Computed values

hafnium dioxide (HfO$_{2}$) [Pbca, no. 61]; TPSS; calculated minimum vertical band gap 4.059 eV [experiment: HfO2 (monoclinic, P21/c): smallest direct gap 5.61 eV (powder, 300 K, diffuse reflectance)]
ordered GeS$_{0.25}$Te$_{0.75}$ [Pm, no. 6], +0.75% isotropic strain within the (001) plane; GLLB-SC (remark: doubtful: the k-points may have missed a band edge, or a crossing of bands); calculated minimum vertical band gap 0.786 eV
InAl$_{6}$Sb$_{5}$As$_{2}$ [Imm2, no. 44]; HSEsol; calculated minimum vertical band gap 1.385 eV
Cd$_{3}$Br$_{4}$Cl$_{2}$ [P$\bar{1}$, no. 2], -3.6% isotropic strain within the (100) plane; rev-vdW-DF2; calculated minimum vertical band gap 2.955 eV
HfSi$_{2}$O$_{6}$ [C222, no. 21]; DFT-HSE06; calculated minimum vertical band gap 6.929 eV
GaAlO3, sheet; HSEsol; calculated minimum vertical band gap 3.751 eV
CuAu-type Ga$_{0.5}$In$_{0.5}$P; HSE06@PBE; calculated minimum vertical band gap 1.752 eV [experiment: Ga0.5In0.5P (alloy, F-43m): band gap 1.9 eV (295 K)]
fluorite cadmium(II) fluoride; DFT-r2SCAN; calculated minimum vertical band gap 4.309 eV [experiment: smallest direct gap 8.7 eV]
yttrium orthoniobate (YNbO$_{4}$) [P$\bar{4}$m2, no. 115]; HSE06@PBE; calculated minimum vertical band gap 4.045 eV [experiment: YNbO4 (C2/c): band gap 4.1 eV (powder, absorption edge and luminescence excitation)]
BiSbSTe$_{2}$ [R3m, no. 160]; GW (G₀W₀@PBE); calculated minimum vertical band gap 0.260 eV
ordered Sc$_{0.25}$Al$_{0.75}$N [P$\bar{4}$3m, no. 215], lattice fixed to that of GaAl$_{3}$N$_{4}$; DFT-HSE06; calculated minimum vertical band gap 5.117 eV
KBiHf2O6 [Fm-3m]; HSE06@PBE; calculated minimum vertical band gap 2.425 eV